hybrid DFT (HSE06) predicts that La3Au3SbAs2H3 [#146] has a calculated smallest direct gap of 0.882 eV.
hybrid DFT (HSE06) gives Al3NPAs [#44] (uniaxial [010] strain of +0.5%) a calculated smallest direct gap of 1.224 eV.
hybrid DFT (HSE06) predicts that Ga7P5As2 [#160] (at the lattice parameters of Al7P5As2) has a calculated smallest direct gap of 1.936 eV.
GLLB-SC predicts that GeAsSe [Pnna] has a calculated smallest direct gap of 2.700 eV.
N12-SX gives BeTe [F-43m] (+0.75% uniaxial strain along [001]) a calculated smallest direct gap of 4.407 eV. Measurements on unstrained BeTe (F-43m) find a smallest direct gap of 4.1 eV (298 K).
DFT-LDA gives BaTe [P63/mmc] a calculated smallest direct gap of 1.412 eV.
r2SCAN+rVV10 predicts that Na2AgCl3 [Immm] (+2% biaxial strain in the (001) plane, other dimensions held) has a calculated smallest direct gap of 3.480 eV.
DFT (PBEsol) predicts that Rb2TaSI5 [#107] has a calculated smallest direct gap of 0.736 eV.
M08-SO gives WO3 [Pbcn] (at 12 GPa) a calculated smallest direct gap of 6.067 eV. As measured, WO3 (P21/c) at ambient pressure has a smallest direct gap of 3.5 eV (direct optical gap, photoelectrochemical).
hybrid DFT (HSE06) predicts that SrAl2P2 [#194] (at the lattice parameters of SrAl2As2) has a calculated smallest direct gap of 1.520 eV.
hybrid DFT (HSE06) predicts that Cu2Ga2Se3Te [#5] has a calculated smallest direct gap of 1.309 eV.
GW (G0W0 from r2SCAN) gives Na4Au2PAs [#38] a calculated smallest direct gap of 0.785 eV.
hybrid DFT (HSE06) gives Cu2GaAlS3Se [#1] (at the lattice parameters of Cu2InAlS3Se) a calculated smallest direct gap of 2.109 eV.
DSH predicts that Sr4P2ClBr [P2/m] has a calculated smallest direct gap of 2.880 eV.
DD-PBE0 predicts that RbNaLi2S2 [P4mm] has a calculated smallest direct gap of 4.205 eV.
DFT (PBEsol) gives LaScO3 [Imma] a calculated smallest direct gap of 3.988 eV. Experimentally, LaScO3 (Pnma) has a band gap of 6.0 eV (onset of optical conductivity).